Experiment gives Ba2LaBiO6 (C2/m) a band gap of 1.6 eV (optical absorption).
Task: estimate the HSE result for Ba2LaBiO6 (C2/m).
Answer: calculated band gap E_g 3.51 eV

In experiments on MnGeO3 (orthopyroxene (enstatite type), Pbca), the density is 4.777 g/cm³ (X-ray lattice constants).
Task: estimate the r2SCAN+U result for ilmenite-type MnGeO3 (R-3).
Answer: density 5.57 g/cm³ and E_hull (compound itself excluded from the hull) -17 meV per atom

Task: estimate the r²SCAN result for KIn2Bi3 (P-421m).
Answer: E_form -0.22 eV atom⁻¹

Task: estimate the r²SCAN result for FeAlO2(OH)2 (Fdd2).
Answer: calculated band gap E_g 1.60 eV